Simulation summary

| crystal | space group | system | method | remark | result | experiment |
|---|---|---|---|---|---|---|
| La2NiCuGe2 | P-6m2 | - | HSE06 | doubtful: it includes the strain energy of another functional's geometry | formation energy -0.76 eV per atom | - |
| ordered Ta2W0.5Mo0.5 | - | slab cut parallel to the (110) plane, t ≈ 9 Å, outermost W atoms replaced with Cr | PBEsol | - | work function 4.64 eV | - |
| Al2BP3 | Imm2 | (100)-oriented surface, 9.0 Å thin film | HSE12s | - | calculated band gap 1.50 eV | - |
| V | Im-3m | (111) surface, 16.2 Å film | HSE12 | - | work function 4.03 eV | V (Im-3m): work function = 4.44 eV (contact potential) |
| ZrRh5Al4 | P4/mmm | (101)-oriented surface, 8.7 Å thin film | HISS | doubtful: it includes the strain energy of another functional's geometry | surface energy 2.67 J/m² | - |
| Pd5AuIn6 | P2/m | - | PET-OMAD-S (machine-learned potential) | doubtful | shear modulus (Hill average) 26.73 GPa; Young's modulus (Hill average) 74.65 GPa; Poisson's ratio (Hill average) 0.396; longitudinal speed of sound in a polycrystal 3.726 km/s; transverse speed of sound in a polycrystal 1.544 km/s; elastic Debye temperature 200.3 K | - |
| Zr3Ta5C8 | C2/m | neutral missing carbon atom (site 1 of 4), 48-atom supercell | HSE06 | - | density of states within about 0.4 eV of the Fermi level 0.214 states/eV per atom | - |
| Tl2PtCl5Br | I4mm | neutral interstitial hydrogen, 36 atoms per supercell, pure elements as reference | SevenNet-l3i5 (machine-learned potential) | - | formation energy 0.19 eV | - |
| YbNi2Ge2 | I4/mmm | neutral interstitial boron, 25-atom supercell | AM05 | - | density of states within about 0.4 eV of the Fermi level 0.593 states/eV per atom | - |
| Y5TeSe5 | C2/m | (100) surface, 12.2 Å film | LDA | - | work function 3.52 eV | - |
| Nb6Mo5Al | Immm | (001)-oriented surface, 20.3 Å thin film | optB88-vdW | doubtful: it includes the strain energy of another functional's geometry | surface energy 2.83 J/m² | - |
| Ba2Pt8As | Cm | Sr substituting for Ba, 1 in 6 | r2SCAN | - | density of states within about 0.4 eV of the Fermi level 0.478 states/eV per atom | - |
| Sc7BCl12 | R-3 | hafnium atom occupying a scandium lattice site (next to 6 Cl), 1 of 14 replaced | v2-sregTM | - | density of states within about 0.4 eV of the Fermi level 0.375 states/eV per atom | - |
| Ag2In5Sn | Cm | (010)-oriented surface, 4.8 Å thin film | r2SCAN | doubtful | density of states within about 0.2 eV of the Fermi level 0.376 states/eV per atom | - |
| ordered MgTe0.75Se0.25 | Pm-3m | - | M06-SX | doubtful: it includes the strain energy of another functional's geometry | energy of mixing from MgSe and MgTe in the Fm-3m structure 41.82 meV/atom | - |
| YMoN3 | Ama2 | - | PBEsol | - | calculated smallest direct gap 1.250 eV | - |
| Ta6AuSb | P-4m2 | - | r2SCAN | - | volume 18.0 Å³ per atom | - |
| ordered Ga0.4Al0.6Sb | I-4m2 | (100)-oriented surface, 8.7 Å thin film | r2SCAN | - | surface energy 0.61 J/m² | - |
| TiCo2NiSi2 | Pmn21 | - | PBEsol | - | calculated band gap 0.00 eV | - |
| Mn3GeC | I4/mcm | - | PBEsol | doubtful | lattice constant a 5.187 Å; lattice constant c 7.904 Å; density 7.791 g/cm³; mean distance to the nearest neighbour 2.013 Å; mean distance from Ge to its 8 nearest neighbours 2.487 Å | a = 5.38, c = 8.068 Å (diffraction) |
| BaGaF5 | C2/c | - | LDA | doubtful: it includes the strain energy of another functional's geometry | formation energy -3.45 eV per atom | - |
| InSb5Te9 | Cm | 2D sheet, number of layers: 2 | rVV10 | doubtful | electron affinity 4.91 eV | - |
| TiPd3 | I4/mmm | - | PBEsol | - | density of states within about 0.4 eV of the Fermi level 0.646 states/eV per atom | - |
| Ag2HgGeS4 | I-42m | phosphorus atom occupying a sulfur lattice site, 1 of 16 replaced | r2SCAN+rVV10 | - | substitution energy 1.37 eV | - |